Task: estimate the PBEsol+U result for tetragonal cerium iridium silicide CeIrSi3 (I4mm) (cell parameters taken from LuIrSi3).
Answer: electronic density of states near the Fermi level (within about 0.2 eV) 1.132 states/eV per atom

Q: What does DFT (PBEsol) give for anatase TiO2 (I41/amd) (strained +1.5% in shear between [001] and [100]) (remark: doubtful: the differences between the cells may be largely numerical noise or rounding)?
A: The static dielectric constant κ is 50.4.
In experiments on unstrained TiO2 (anatase, I41/amd), the static permittivity is 31.

Task: estimate the DFT-LDA result for orthorhombic Rb-Ag-Bi compound Rb2AgBi (Cmcm).
Answer: lowest optical phonon frequency at Γ (imaginary shown as negative) 22.69 cm⁻¹

Q: What does AM05 give for tetragonal Ca-Mg-Pd-Zn compound CaMgPd2Zn (I-4m2)?
A: The electronic density of states near the Fermi level (within about 0.2 eV) is 0.350 states/eV per atom.

Q: What does SCAN+rVV10 give for Y2Pt2In (Immm)?
A: The cell volume per atom is 21.4 Å^3/atom.

Task: estimate the HISS result for tetragonal La-Sc-Ga compound LaScGa2 (P4/mmm) (uniaxially strained by +0.5% along [001]).
Answer: calculated bandgap energy 0.00 eV

Q: What does PET-OMAD-S (machine-learned potential) give for rhombohedral CdInAsS (R3m)?
A: The stiffness matrix element C44 is 17.33 GPa, the polycrystalline Poisson's ratio ν (Hill average) is 0.332, the isotropic aggregate V_P is 4.008 km s⁻¹, the v_t (polycrystal) is 2.009 km s⁻¹ and the Θ_D (elastic) is 224.7 K.

Q: What does r2SCAN+D3(BJ) give for rhombohedral F (R-3m) (remark: doubtful)?
A: The cell volume per atom is 14.4 Å^3/atom.

Q: What does DFT (PBEsol) give for monoclinic titanium selenide TiSe2 (P21/m)?
A: The electronic density of states near the Fermi level (within about 0.4 eV) is 0.337 states/eV per atom and the maximum phonon frequency at Γ (simulation cell) is 309.2 cm⁻¹.

Q: What does vdW-DF3-opt2 give for tetragonal copper indium chloride CuInCl4 (I-4)?
A: The enthalpy of formation is -0.98 eV/atom.

Q: What does r2SCAN+rVV10 give for orthorhombic calcium cadmium zinc oxide CaCd2ZnO4 (Imma)?
A: The enthalpy of formation is -1.83 eV/atom.

Q: What does SevenNet-l3i5 (machine-learned potential) give for CuAl2-type Ta2Ni (I4/mcm) (-2% biaxial strain in the (100) plane)?
A: The strain energy per atom is 8.226 meV per atom and the average of the two in-plane principal stresses (tension taken as positive) is -4.336 GPa.

Task: estimate the DFT (r2SCAN) result for HfRhNiCu (Pmmm) (+1.6% biaxial strain in the (001) plane, other dimensions held) (remark: without LO-TO splitting).
Answer: highest Γ-point phonon frequency 226 cm⁻¹

Task: estimate the PBEsol+D3 result for tetragonal Ca-Mg-Ag compound CaMg2Ag2 (I4/mmm) (+1% equibiaxial strain in (100)).
Answer: electronic density of states near the Fermi level (within about 0.2 eV) 0.495 states/eV per atom

Q: What does B1WC give for InAl2P2As (P3m1)?
A: The calculated minimum direct energy gap is 1.972 eV.

Task: estimate the DFT-LDA result for alpha-GeSe (Pnma) (-0.5% uniaxial strain along [010]).
Answer: strain energy per atom 0.110 meV per atom and applied uniaxial stress (σ > 0 for tension) -0.323 GPa

Q: What does DFT-LDA give for tetragonal cesium calcium phosphide CsCaP (P4/nmm) (remark: without LO-TO splitting)?
A: The highest Γ-point phonon frequency is 256 cm⁻¹.

Q: What does DFT-LDA give for rhombohedral Li2TlSbBr6 (R-3)?
A: The CBM effective mass is 0.54 m_e.

Task: estimate the HSE12s result for hexagonal tantalum nickel arsenide TaNiAs (P63/mmc) (remark: without LO-TO splitting).
Answer: highest Γ-point phonon frequency 360 cm⁻¹

Q: What does HISS give for orthorhombic In2GaBBi2Sb2 (Pmm2)?
A: The calculated bandgap energy is 0.00 eV.

Q: What does PET-OMat-S (machine-learned potential) give for orthorhombic yttrium scandium indium nitride YSc2InN4 (Pmmm) (+1.5% equibiaxial strain in (010))?
A: The cell volume per atom is 13.0 Å^3/atom.

Task: estimate the r2SCAN+rVV10 result for monoclinic silver lead bromide AgPbBr3 (Pm).
Answer: calculated bandgap energy 2.64 eV

Q: What does DFT (r2SCAN) give for cubic strontium zirconium oxide Sr6ZrO8 (Fm-3m) (at 6 GPa)?
A: The cell volume per atom is 16.5 Å^3/atom.

Task: estimate the MACE-MPA-0 (machine-learned potential) result for WZ InP (uniaxially strained by -2.4% along [11-20]).
Answer: cell volume per atom 26.4 Å^3/atom
In the lab, unstrained InP (F-43m) shows a volume of 25.03 Å³/atom (diffraction).

Task: estimate the DFT (PBEsol) result for monoclinic ordered Sr2Zn0.5Cd0.5PAs (Pm).
Answer: enthalpy of formation -0.87 eV/atom

Task: estimate the DFT (r2SCAN) result for CsRbGeBr4 (I4mm) (-1% biaxial strain in the (110) plane).
Answer: lowest optical phonon frequency at Γ (imaginary shown as negative) -56.65 cm⁻¹, mean electronic dielectric constant ε_∞ 4.642 and isotropically averaged refractive index n(λ → ∞) 2.154

Q: What does DFT (PBEsol) give for Bi2O2S (P-3m1)?
A: The enthalpy of formation is -1.01 eV/atom.

Task: estimate the PET-MAD-S 1.6 (machine-learned potential) result for trigonal ordered TiSi0.5Ge1.5 (P3m1) (remark: doubtful: it relaxed to a cell whose proportions differ from the given one's by over 8%).
Answer: enthalpy of formation 0.36 eV/atom

Task: estimate the DFT (PBEsol) result for trigonal In2GaP2Sb (P3m1).
Answer: bulk modulus 58 GPa

Q: What does DFT (r2SCAN) give for BaInGe (C2/m)?
A: The enthalpy of formation is -0.63 eV/atom.

Task: estimate the hybrid DFT (HSE06) result for MnZnSi (P4/nmm) (remark: not the ground state; doubtful: the cell isn't fully relaxed).
Answer: magnetic moment per atom 1.25 μ_B/atom

Task: estimate the DFT (PBEsol) result for rhombohedral magnesium cadmium zinc sulfide MgCdZnS3 (R3m).
Answer: calculated minimum direct energy gap 1.710 eV